CdC4N2H10Cl4F6 (C2/c): theory against experiment

### Volume
| source | value | notes |
|---|---|---|
| r2SCAN+rVV10 | 11.92 Å³/atom | calculated |
| experiment | 12.88 Å³/atom | 293 K, diffraction |